{"formula": "CaAg2Ga", "sg": "R-3m", "xc": "PBEsol", "remark": "without LO-TO splitting", "highest Γ-point phonon frequency [cm-1]": 207}
{"formula": "CaTiF6", "sg": "Fm-3m, cubic", "xc": "r2SCAN+D3(BJ)", "remark": "without LO-TO splitting", "highest Γ-point phonon frequency [cm-1]": 659}
{"formula": "CuTaO3", "sg": "C2/m, monoclinic", "xc": "PBEsol", "remark": "without LO-TO splitting", "highest Γ-point phonon frequency [cm-1]": 909}
{"formula": "NbCu2Al", "sg": "P4mm, tetragonal", "xc": "PBEsol", "remark": "without LO-TO splitting", "highest Γ-point phonon frequency [cm-1]": 319}
{"formula": "Cs3As", "sg": "Fm-3m, cubic", "xc": "PET-OMAD-S (machine-learned potential)", "remark": "without LO-TO splitting", "highest Γ-point phonon frequency [cm-1]": 81}
{"formula": "MnP-type NiSi", "sg": "Pnma", "xc": "MACE-MPA-0 (machine-learned potential)", "remark": "without LO-TO splitting", "highest Γ-point phonon frequency [cm-1]": 362, "experimental value": "NiSi (Pnma): highest zone-centre phonon = 398 cm⁻¹ (film, Raman scattering at room temperature)"}
{"formula": "RbCs2TeF", "sg": "P4/mmm, tetragonal", "xc": "SevenNet-0 (machine-learned potential)", "remark": "without LO-TO splitting", "highest Γ-point phonon frequency [cm-1]": 137}
{"formula": "CsLi2Sb", "sg": "Pmmn, orthorhombic", "xc": "PBEsol", "remark": "without LO-TO splitting", "highest Γ-point phonon frequency [cm-1]": 397}
{"formula": "C6N4", "sg": "P2_1/c, monoclinic", "case": "at 0.5 GPa", "xc": "rVV10", "remark": "without LO-TO splitting", "highest Γ-point phonon frequency [cm-1]": 2256}
{"formula": "BaCdCu2P2", "sg": "P-3m1, trigonal", "xc": "HSE06", "remark": "without LO-TO splitting", "highest Γ-point phonon frequency [cm-1]": 244}
{"formula": "LuNi4Au", "sg": "F-43m, cubic", "xc": "MACE-MPA-0 (machine-learned potential)", "remark": "without LO-TO splitting", "highest Γ-point phonon frequency [cm-1]": 273}
{"formula": "CdTaN2", "sg": "P4/mmm, tetragonal", "xc": "PBEsol", "remark": "without LO-TO splitting", "highest Γ-point phonon frequency [cm-1]": 536}
{"formula": "CuAuSn", "sg": "I4/mmm", "case": "+4.5% uniaxial strain along [110]", "xc": "PBEsol", "remark": "without LO-TO splitting", "highest Γ-point phonon frequency [cm-1]": 185}
{"formula": "RhPdZnAl", "sg": "P4mm, tetragonal", "xc": "PET-OMat-S (machine-learned potential)", "remark": "without LO-TO splitting", "highest Γ-point phonon frequency [cm-1]": 313}
{"formula": "Sc4YN5", "sg": "I4/m, tetragonal", "xc": "PBEsol", "remark": "without LO-TO splitting", "highest Γ-point phonon frequency [cm-1]": 566}
{"formula": "Li3PS4", "sg": "I-42m, tetragonal", "xc": "r2SCAN", "remark": "without LO-TO splitting", "highest Γ-point phonon frequency [cm-1]": 535}
{"formula": "KTaF6", "sg": "R-3m, rhombohedral", "xc": "SevenNet-l3i5 (machine-learned potential)", "remark": "without LO-TO splitting", "highest Γ-point phonon frequency [cm-1]": 661}
{"formula": "IrAlS", "sg": "Pmn2_1, orthorhombic", "xc": "r2SCAN", "remark": "without LO-TO splitting", "highest Γ-point phonon frequency [cm-1]": 446}
{"formula": "MgScTa", "sg": "I4mm", "xc": "r2SCAN", "remark": "without LO-TO splitting", "highest Γ-point phonon frequency [cm-1]": 245}
{"formula": "NbP2", "sg": "C2/m", "case": "+0.5% biaxial strain in the (001) plane", "xc": "r2SCAN", "remark": "without LO-TO splitting", "highest Γ-point phonon frequency [cm-1]": 436}
{"formula": "post-perovskite MgGeO3", "sg": "Cmcm", "case": "+1% biaxial strain in the (100) plane", "xc": "PBEsol", "remark": "without LO-TO splitting", "highest Γ-point phonon frequency [cm-1]": 702, "experimental value": "unstrained MgGeO3 (R-3): highest zone-centre phonon = 719 cm⁻¹ (powder, 293 K, Raman spectroscopy)"}
{"formula": "O", "sg": "Cmcm, orthorhombic", "case": "at 1.5 GPa", "xc": "LDA", "remark": "without LO-TO splitting", "highest Γ-point phonon frequency [cm-1]": 1611}
{"formula": "Pb2SiC", "sg": "P3m1", "xc": "PBEsol", "remark": "without LO-TO splitting", "highest Γ-point phonon frequency [cm-1]": 774}
{"formula": "Cs2SF4Cl2", "sg": "I4/m, tetragonal", "xc": "PBEsol", "remark": "without LO-TO splitting", "highest Γ-point phonon frequency [cm-1]": 485}
{"formula": "PtPdSn4", "sg": "P4/mmm", "xc": "PBEsol", "remark": "without LO-TO splitting", "highest Γ-point phonon frequency [cm-1]": 170}
{"formula": "TiTa2Nb3", "sg": "P4/mmm, tetragonal", "xc": "HSE06", "remark": "without LO-TO splitting", "highest Γ-point phonon frequency [cm-1]": 199}
{"formula": "LaScNi2Sn2", "sg": "P-3m1, trigonal", "xc": "r2SCAN", "remark": "without LO-TO splitting", "highest Γ-point phonon frequency [cm-1]": 229}
{"formula": "SnSi3Ge6", "sg": "Cm", "case": "at 2 GPa", "xc": "PBEsol", "remark": "without LO-TO splitting", "highest Γ-point phonon frequency [cm-1]": 405}
{"formula": "Hf2Ti2CN3", "sg": "P3m1, trigonal", "xc": "SevenNet-l3i5 (machine-learned potential)", "remark": "without LO-TO splitting", "highest Γ-point phonon frequency [cm-1]": 737}
{"formula": "Ag2O3", "sg": "Fdd2, orthorhombic", "case": "-1% biaxial strain in the (100) plane", "xc": "PBEsol", "remark": "without LO-TO splitting", "highest Γ-point phonon frequency [cm-1]": 586}
{"formula": "CoSnO3", "sg": "R-3, rhombohedral", "xc": "rigid-ion Morse (force field)", "remark": "without LO-TO splitting", "highest Γ-point phonon frequency [cm-1]": 744}
{"formula": "Ta7Mo", "sg": "Cmmm, orthorhombic", "case": "-1.6% biaxial strain in the (010) plane", "xc": "PET-OMat-S (machine-learned potential)", "remark": "without LO-TO splitting", "highest Γ-point phonon frequency [cm-1]": 193}